DFT results

1. SrRuOsO6 (space group P312): PBEsol+SOC largest spin moment on one atom 0.002 μB
2. Ba2IrMnO6 (space group Fm-3m), neutral vacant Mn site (VMn), cell size N_atoms = 40: PBEsol (remark: doubtful) largest spin moment on one atom 2.779 μB
3. NiTa2O6 (space group P42/mnm): PBEsol+U largest spin moment on one atom 1.766 μB; vs experimental value: ordered moment = 1.93 μB (tri-rutile, for Ni, 2 K, neutron powder diffraction)
4. Sr2CuP2O8 (space group C2/m), (001) facet, t_film = 12.6 Å: r2SCAN+D3(BJ)-ATM (remark: not the ground state) largest spin moment on one atom 0.697 μB
5. WTi2O6 (space group P-31m), (10-10) facet, t_film = 17.2 Å: HSEsol largest spin moment on one atom 0.691 μB
6. Cu2CrS4, neutral vacant Cu site (VCu) in a sheet, cell size N_atoms = 28: r2SCAN largest spin moment on one atom 0.151 μB
7. CaMnCl6 (space group C2), ultrathin sheet, number of layers: 2: BEEF-vdW largest spin moment on one atom 2.901 μB
8. cesium hexabromouranate(IV) (space group Fm-3m): PBEsol+SOC largest spin moment on one atom 1.642 μB, largest orbital moment on one atom, in size 3.366 μB
9. cryolite-type sodium hexafluorovanadate(III): BEEF-vdW largest spin moment on one atom 1.839 μB
10. β-ferrous sulfate: r2SCAN largest spin moment on one atom 3.527 μB; vs experimental value: FeSO4 (orthorhombic, Cmcm): ordered moment = 4.1 μB (for Fe, 4.2 K)
11. CsCrP2S7 (space group C2): r2SCAN largest spin moment on one atom 2.846 μB
12. MgVO3 (space group Cmcm): MS0 largest spin moment on one atom 1.024 μB